First-principles data

| formula | symmetry | system | measured | functional | remark | result |
|---|---|---|---|---|---|---|
| AgPt | P4/nmm | superlattice with 2/2 periodicity | - | HSEsol+SOC | - | volume per atom 15.6 Å³/atom |
| Gd$_{4}$O$_{4}$SSe | C2/m | - | - | DFT-r2SCAN | - | net spin moment 2.80 μB per atom |
| KBrCl2 | R-3m | - | - | LDA (VWN) | - | hole effective mass (harmonic mean over directions) 1.616 m₀ |
| NaLiBe2Bi2 | P-3m1 | - | - | DFT-PBEsol | doubtful: the gap is so narrow that the bands may be inverted | hole effective mass (harmonic mean over directions) 0.133 m₀ |
| Ba$_{2}$BiNbO$_{6}$ | C2/m | - | - | r²SCAN+rVV10 | - | ΔE$_{f}$ -2.76 eV atom⁻¹ |
| Ac2O3 | P-3m1 | at 4 GPa | Ac2O3 (P-3m1) at ambient pressure: volume = 18.16 Å³/atom (diffraction) | DFT-HSE06 | - | volume per atom 17.5 Å³/atom |
| Mg3Cu2Pb | P4/mmm | - | - | DFT (LDA) | - | compression modulus 64 GPa |
| AlNiZn | P4$_{2}$/mmc | - | - | DFT (LDA) | - | density of states within about 0.2 eV of the Fermi energy 0.358 states/eV per atom |
| AgGaGeSe$_{4}$ | I$\bar{4}$ | - | Ag0.5Ga0.5Ge0.5Se2 (alloy, I-42d): band gap = 1.85 eV (optical absorption) | DFT-HSE06 | - | theoretical lowest direct band-gap energy E$_{dir}$ 2.216 eV |
| Bi$_{2}$CsIn$_{5}$ | P3m1 | - | - | HSE03 | - | volume per atom 37.1 Å³/atom |
| RuSSb | P2$_{1}$/c | - | - | DFT-HSE06 | - | theoretical bandgap 1.54 eV |
| Ag8Al | I4/mmm | +1.5% biaxial strain in the (110) plane | - | DFT (LDA) | - | density of states within about 0.2 eV of the Fermi energy 0.286 states/eV per atom |
| ZnNbF6 | P312 | - | - | DFT (LDA) | - | density of states within about 0.2 eV of the Fermi energy 1.481 states/eV per atom; arithmetic mean of the Voigt and Reuss shear moduli 25.92 GPa; aggregate Young's modulus Y (VRH) 68.52 GPa; stiffness matrix element C11 78.70 GPa; stiffness matrix element C12 45.80 GPa; stiffness matrix element C13 56.53 GPa |
| CoCrTa$_{2}$ | Fm$\bar{3}$m | - | - | DFT (LDA) | - | ΔE$_{f}$ -0.10 eV atom⁻¹ |
| Co3NiGeSi3 | R3 | - | - | DFT-r2SCAN | - | theoretical bandgap 0.00 eV |
| Al$_{5}$Rh$_{3}$ | Fmm2 | - | - | DFT-HSE06 | - | theoretical bandgap 0.00 eV |